Simulation summary

Task: estimate the non-SCC DFTB (tight binding) result for SiO<sub>2</sub> (Imma).
Answer: volume 17.9 Å³ per atom
Experimentally, SiO2 (P3221) has a volume of 12.56 Å³/atom (diffraction).